First-principles data

| compound | symmetry | case | theory | remark | result | experimental value |
|---|---|---|---|---|---|---|
| rhombohedral GeSi2N4 | R3m, rhombohedral | - | HSE06@PBE | - | calculated Eg (direct) 3.948 eV | - |
| monoclinic Ru2RhCo | P2/m, monoclinic | - | LDA | - | ΔEf 0.14 eV atom⁻¹ | - |
| trigonal Al4Te2SeS | P3m1, trigonal | (0001) plane strained biaxially by +0.8% | PBE+D3(BJ) | without LO-TO splitting | highest phonon wavenumber at q = 0 (without LO–TO splitting) 453 cm-1 | - |
| sinoite (Si2N2O) | - | - | SevenNet-0 (machine-learned potential) | - | volume per atom 12.2 Å^3/atom | volume 11.82 Å³/atom (diffraction) |